DFT results

- Ho2O2(SO4) in C2/c, #15: DFT-r2SCAN vibrational free energy (50 K) 82 meV/atom, vibrational free energy (100 K) 80 meV/atom, vibrational free energy (200 K) 71 meV/atom, vibrational free energy (298 K) 55 meV/atom, vibrational free energy (600 K) -28 meV/atom, vibrational free energy (1000 K) -190 meV/atom
- RhTaO4 in I41md, #109, 300 K: DFT-r2SCAN lattice thermal conductivity 15 W/(m K), isotopically pure lattice thermal conductivity 16 W/(m K), lattice thermal conductivity in 100 nm grains 8.2 W/(m K), lattice thermal diffusivity 5.7 mm²/s, isochoric heat capacity 2.71 MJ/(m³ K), heat capacity weighted anharmonic linewidth percent of frequency 1.0
- chalcopyrite AgGaS2 in I-42d: DFT-r2SCAN band gap's slope at 300 K (by vibrations at a fixed lattice) -0.17 meV/K, band gap's zero point shift (by vibrations at a fixed lattice) -81 meV, band gap's shift at 300 K (by vibrations at a fixed lattice) -98 meV
- Ga3AlO6 in R-3: DFT-r2SCAN band edge's slope at 300 K (valence edge at a fixed lattice) 0.35 meV/K, band edge's zero point shift (valence edge at a fixed lattice) 331 meV, band edge's shift at 300 K (valence edge at a fixed lattice) 380 meV
- BaAl4Se7 in Pc, #7: r²SCAN+rVV10 and r²SCAN strongest Raman line 191 cm-1, strongest Raman line percent of area 49, strongest Raman line efficiency 1100 ×10⁻⁹ per cm per sr, total Raman efficiency 2300 ×10⁻⁹ per cm per sr, mean electronic permittivity 5.33
- ZnInF4 in P1, #1: DFT-r2SCAN strongest Raman line 203 cm-1, strongest Raman line percent of area 25, strongest Raman line efficiency 140 ×10⁻⁹ per cm per sr, total Raman efficiency 560 ×10⁻⁹ per cm per sr, mean electronic permittivity 3.19
- ordered Bi2Te1.5Se1.5 in Cm, #8: r²SCAN+rVV10 (remark: without LO-TO splitting) highest zone-center phonon frequency 164 cm-1; vs experiment: Bi2Te1.5Se1.5 (alloy, R-3m): highest zone-centre phonon 161 cm⁻¹ (Raman)
- BaZnOS in Cmcm, #63, 300 K: DFT-r2SCAN median free path (heat carriers) 26 nm, median speed (heat carriers) 2.4 km/s, median lifetime (heat carriers) 10 ps
- BiPtSbO6 in P-31c: DFT-r2SCAN rms displacement at 298 K (O, c) 0.091 Å, rms displacement at 298 K (O, perpendicular to c) 0.082 Å
- BaAuSeF in Cmme, holes: r²SCAN+SOC Seebeck coefficient at 600 K (doping 1e+18 per cm³) 533 μV/K, Seebeck coefficient at 600 K (doping 1e+19 per cm³) 335 μV/K, Seebeck coefficient at 600 K (doping 1e+20 per cm³) 144 μV/K, Seebeck coefficient at 600 K (doping 1e+21 per cm³) 71 μV/K
- D8m W5Si3: DFT-r2SCAN (remark: without LO-TO splitting) highest zone-center phonon frequency 473 cm-1
- CrVMoO7 in P-1, #2: r²SCAN+U (remark: without LO-TO splitting) highest zone-center phonon frequency 1002 cm-1; vs experiment: highest zone-centre phonon 982 cm⁻¹ (powder, FT-Raman spectroscopy)